Within PBEsol, ordered Ta0.5Nb0.5N (space group Pm, No. 6) (ε_[100] = +2%, uniaxial) is found to have a density of states within about 0.4 eV of the Fermi energy of 0.133 states/eV per atom, a strain energy per atom of 5.867 meV/atom and an applied uniaxial stress (σ > 0 for tension) of 8.488 GPa.
Within PBEsol, lithium aluminum hexahydride (space group R-3, No. 148) (ε_[0001] = +3%, uniaxial) is found to have a hole effective mass (harmonic mean over directions) of 0.959 m_e, a strain energy per atom of 1.068 meV/atom and an applied uniaxial stress (σ > 0 for tension) of 1.582 GPa.
Within HSE06@PBE, Pd3Nb2Se8 (space group Pbam, No. 55) is found to have a calculated minimum direct energy gap of 1.073 eV.
KYSn2O6 (space group Amm2, No. 38) was studied in PBEsol, where its me* equals 0.23 m_e.
PbSi5C6 (space group P3m1) was studied in GFN1-xTB (tight binding), where its me* equals 0.75 m_e.
Within r²SCAN, W2MoO9 (space group P-3m1) is found to have a formation enthalpy of -2.19 eV/atom.
Within PET-MAD-S 1.6 (machine-learned potential), Cu2PbGeS4 (space group I-4, No. 82) (-2.4% (001) biaxial strain) is found to have an average volume per atom of 21.4 Å^3/atom.
Within PBE, PbAl2HfO6 (space group P4/mmm) (remark: without LO-TO splitting) is found to have a highest-frequency Γ mode without LO–TO splitting of 823 cm^-1.
Within PET-OMat-S (machine-learned potential), calcite-type VBO3 (space group R-3c) is found to have an average volume per atom of 9.4 Å^3/atom. Experiment gives it a volume of 8.64 Å³/atom (diffraction).
rhombohedral copper scandium oxide (at p = 6 GPa) was studied in PBEsol, where its average volume per atom equals 12.2 Å^3/atom. Experiment gives CuScO2 (R-3m) at ambient pressure a volume of 12.75 Å³/atom (diffraction).
Within LDA, Y2MgP2Br2 (space group R3m) is found to have a me* of 0.34 m_e.
Within HSE06@PBE, aluminum nitride (space group P6_3/mmc, No. 194) (at p = 1.5 GPa) is found to have a calculated minimum direct energy gap of 3.941 eV. Experiment gives AlN (F-43m) a smallest direct gap of 5.93 eV (film, spectroscopic ellipsometry).
LaGaSc2O6 (space group R3, No. 146) was studied in r2SCAN+rVV10 (remark: doubtful), where its hole effective mass (harmonic mean over directions) equals 2.050 m_e.
Within LDA (VWN)+U, a freestanding sheet of cobalt chloride (under an in-plane biaxial strain of +2.4%) is found to have a net spin moment of 1.00 Bohr magnetons per atom.
Within PBE, TaNb5N6 (space group Cm, No. 8) (+3% (001) biaxial strain) is found to have an average volume per atom of 11.2 Å^3/atom.
Within PBE+D3(BJ), arsenic trisulfide (space group P-1, No. 2) (ε_[100] = -1.5%, uniaxial) is found to have a first-shell S bond distance (max.) of 2.304 Å and a mean transverse normal strain of 0.625 %.